DFT results

r2SCAN run on cubic MnCo3 [Fm-3m] finished: manganese site moment = 3.36 μ_B; vs measured: Co0.75Mn0.25 (alloy, Fm-3m): ordered moment = 0.21 μB (for Mn, average moment)
r2SCAN+U run on tetragonal SrEuMnO4 [I4mm] finished: europium site moment = 6.34 μ_B, manganese site moment = -3.07 μ_B
r2SCAN+U run on Cs3Li2PuCl9 [P-3m1] finished: plutonium site moment = 3.86 μ_B
r2SCAN+rVV10 run on monoclinic Rb3TlPu2Se6 [C2/m] finished: plutonium site moment = 4.27 μ_B